{"compound": "tetragonal ordered Si0.5Ge0.5", "space_group": "I-4m2", "method": "GFN1-xTB (tight binding)", "volume [Å³/atom]": 17.9}
{"compound": "proustite silver thioarsenite", "method": "PBE", "volume [Å³/atom]": 22.8, "expt.": "volume = 20.98 Å³/atom (diffraction)"}
{"compound": "trigonal AlGaIn2N4", "space_group": "P3m1", "system": "+1.6% biaxial strain in the (0001) plane", "method": "MACE-MPA-0 (machine-learned potential)", "volume [Å³/atom]": 13.8}
{"compound": "trigonal vanadium disulfide", "space_group": "P-3m1", "system": "+3.6% biaxial strain in the (0001) plane", "method": "PBE+D3(BJ)", "volume [Å³/atom]": 16.7}
{"compound": "CoNi3Si8", "space_group": "Pm-3m", "method": "PET-OMat-S (machine-learned potential)", "volume [Å³/atom]": 13.1}
{"compound": "LaAlO3", "space_group": "Imma", "method": "SevenNet-0 (machine-learned potential)", "volume [Å³/atom]": 11.1, "expt.": "LaAlO3 (Pm-3m): volume = 11.11 Å³/atom (diffraction)"}
{"compound": "tetragonal VTaS5", "space_group": "I4mm", "system": "at 4.5 GPa", "method": "PBE", "volume [Å³/atom]": 28.1}
{"compound": "TiWRu3Ni3", "space_group": "Pmm2", "method": "PET-OMat-S (machine-learned potential)", "volume [Å³/atom]": 13.1}
{"compound": "La2ScAlO6", "space_group": "R-3", "system": "-0.5% uniaxial strain along [1-100]", "method": "PBEsol", "volume [Å³/atom]": 11.9}
{"compound": "monoclinic NiCo2FeB2", "space_group": "Cm", "method": "PET-OMat-S (machine-learned potential)", "volume [Å³/atom]": 8.8}
{"compound": "tetragonal AgHf2", "space_group": "I4/mmm", "system": "+1.5% biaxial strain in the (001) plane", "method": "PBEsol", "volume [Å³/atom]": 20.1}
{"compound": "Nb2TiRe", "space_group": "P2/m", "system": "-1.2% biaxial strain in the (001) plane", "method": "PBE", "volume [Å³/atom]": 16.5}
{"compound": "tetragonal Al5AuW2", "space_group": "P4/mmm", "system": "at 5 GPa", "method": "LDA", "volume [Å³/atom]": 14.6}
{"compound": "tetragonal ordered In0.5Al0.5Sb", "space_group": "P-4m2", "system": "+0.8% uniaxial strain along [001]", "method": "PET-MAD-S 1.6+D3(BJ) (machine-learned potential)", "volume [Å³/atom]": 31.7}
{"compound": "GaAlNP", "space_group": "Pmm2", "method": "PET-OMAD-S (machine-learned potential)", "volume [Å³/atom]": 15.1}
{"compound": "LaB3O6", "space_group": "C2", "method": "vdW-DF2", "volume [Å³/atom]": 11.4, "expt.": "LaB3O6 (C2/c): volume = 10.53 Å³/atom (diffraction)"}
{"compound": "rhombohedral ordered In1.5Ga0.5O3", "space_group": "R-3", "system": "R-3 order with 50% unlike pairs", "method": "SevenNet-0+D3(BJ) (machine-learned potential)", "volume [Å³/atom]": 12.2}
{"compound": "rhombohedral NbTaNa2O6", "space_group": "R3", "system": "-2% biaxial strain in the (0001) plane", "method": "SevenNet-l3i5 (machine-learned potential)", "volume [Å³/atom]": 13.0}
{"compound": "rhombohedral BiSbSe2Te", "space_group": "R3m", "method": "PBE+D3(BJ)", "volume [Å³/atom]": 28.9}
{"compound": "orthorhombic CuAgO", "space_group": "Cmme", "method": "PBE", "volume [Å³/atom]": 15.8}
{"compound": "trigonal ordered Mg0.5Zn0.5O", "space_group": "P3m1", "system": "+1.5% biaxial strain in the (0001) plane", "method": "PBEsol", "volume [Å³/atom]": 12.1}
{"compound": "hexagonal dicobalt silicide", "space_group": "P6_3/mmc", "system": "at 16 GPa", "method": "PBEsol", "volume [Å³/atom]": 9.8, "expt.": "Co2Si (Pnma) at ambient pressure: volume = 10.89 Å³/atom (diffraction)"}
{"compound": "CaZnO2", "space_group": "P3m1", "method": "revPBE+D3", "volume [Å³/atom]": 14.9}
{"compound": "α-GeTe", "space_group": "R3m", "method": "PBEsol", "volume [Å³/atom]": 27.4, "expt.": "GeTe (Fm-3m): volume = 26.81 Å³/atom (diffraction)"}